r²SCAN run on Ta3BiN4O4 (Cm) finished: calculated band gap = 1.36 eV
r²SCAN run on cubic BaTiO3 (Pm-3m), +1% uniaxial strain along [111] finished: calculated band gap = 2.05 eV; vs experiment: unstrained BaTiO3 (Pm-3m): band gap = 3.41 eV (thermal gap from high-temperature equilibrium conductivity (above 600 C), conductivity minimum vs PO2)
optB88-vdW run on WMoS4 (P-6m2), under biaxial strain of +1.5% in the (0001) plane finished: calculated band gap = 0.64 eV; vs experiment: unstrained WMoS4 (alloy, P63/mmc): band gap = 1.4 eV (photoluminescence at ambient conditions)
HSE06@PBE run on Cd3ZnTe4 (Cm) finished: calculated band gap = 1.44 eV